Computed values

CaSb2F12 (#2)
functional: r²SCAN+rVV10
remark: without LO-TO splitting
highest Γ-point phonon frequency: 701 cm^-1

LiTiO(AsO4) (#62)
functional: r2SCAN
remark: without LO-TO splitting
highest Γ-point phonon frequency: 973 cm^-1

SrLaAgTeSe2 (Cmcm)
functional: r²SCAN+rVV10
remark: without LO-TO splitting
highest Γ-point phonon frequency: 174 cm^-1

YCu3(OH)6Cl3 (P-3m1)
functional: r2SCAN
remark: without LO-TO splitting
highest Γ-point phonon frequency: 3557 cm^-1

CaBi2 (#63)
functional: r²SCAN+rVV10
remark: without LO-TO splitting
highest Γ-point phonon frequency: 173 cm^-1

AlTi7N8 (Fm-3m)
functional: r2SCAN
remark: has imaginary modes; without LO-TO splitting
highest Γ-point phonon frequency: 634 cm^-1

Mn2(PO4)Cl (Pna21)
functional: r²SCAN+U
remark: without LO-TO splitting
highest Γ-point phonon frequency: 1082 cm^-1

Li5VO(PO4)2 (Ibam)
functional: r²SCAN+U
remark: has imaginary modes; without LO-TO splitting
highest Γ-point phonon frequency: 1108 cm^-1

La2O2(O2) (C2/m)
functional: r2SCAN
remark: without LO-TO splitting
highest Γ-point phonon frequency: 870 cm^-1

monoclinic Y2O3 (#12)
functional: r2SCAN
remark: without LO-TO splitting
highest Γ-point phonon frequency: 612 cm^-1
observed: Y2O3 (Ia-3): highest zone-centre phonon = 592 cm⁻¹ (powder, Raman)

BaSr2GaO4F (#140)
functional: r2SCAN
remark: without LO-TO splitting
highest Γ-point phonon frequency: 660 cm^-1

La3MnWO6S3 (P63/m)
functional: r2SCAN
remark: has imaginary modes; without LO-TO splitting
highest Γ-point phonon frequency: 769 cm^-1

Ti3Sn (Cmcm)
functional: r2SCAN
remark: without LO-TO splitting
highest Γ-point phonon frequency: 269 cm^-1

Rb2P2S6 (#71)
functional: r²SCAN+rVV10
remark: without LO-TO splitting
highest Γ-point phonon frequency: 665 cm^-1

orthorhombic perovskite YScO3
functional: r2SCAN
remark: without LO-TO splitting
highest Γ-point phonon frequency: 666 cm^-1

fergusonite-type NdTaO4
functional: r2SCAN
remark: without LO-TO splitting
highest Γ-point phonon frequency: 816 cm^-1